{"compound": "rhombohedral Mg2Li3SbTe2", "space_group": "R3m", "method": "HSE06", "calculated direct band gap [eV]": 2.41}
{"compound": "NbO2Cl", "space_group": "P21/m", "method": "HSE06", "calculated direct band gap [eV]": 4.12}
{"compound": "rhombohedral ErLiS2", "space_group": "R-3m", "method": "HSE06", "remark": "4f levels left out", "calculated direct band gap [eV]": 4.08}
{"compound": "β-MnO2", "method": "HSE06", "calculated direct band gap [eV]": 2.15, "measured": "band gap = 0.26 eV (β)"}
{"compound": "tetragonal AlHO", "space_group": "I4/mmm", "method": "HSE06", "calculated direct band gap [eV]": 5.97}
{"compound": "TlAsS3", "space_group": "Immm", "method": "HSE06", "calculated direct band gap [eV]": 2.01}
{"compound": "rhombohedral AlCoO3", "space_group": "R-3", "method": "r2SCAN", "calculated direct band gap [eV]": 2.15}
{"compound": "4H-ZnS", "method": "HSE06", "calculated direct band gap [eV]": 3.47, "measured": "band gap = 3.85 eV (4H)"}
{"compound": "cubic UO3", "space_group": "Pm-3m", "method": "HSE06", "calculated direct band gap [eV]": 3.63, "measured": "UO3 (P21): band gap = 2.17 eV (experimental value quoted from Idriss)"}
{"compound": "orthorhombic InSr3P3", "space_group": "Pnma", "method": "HSE06", "calculated direct band gap [eV]": 1.44}
{"compound": "rhombohedral LuTbCl6", "space_group": "R-3", "method": "r2SCAN+rVV10", "remark": "4f levels left out", "calculated direct band gap [eV]": 5.28}
{"compound": "monoclinic BeSr2Br6", "space_group": "C2", "method": "r2SCAN+rVV10", "calculated direct band gap [eV]": 4.93}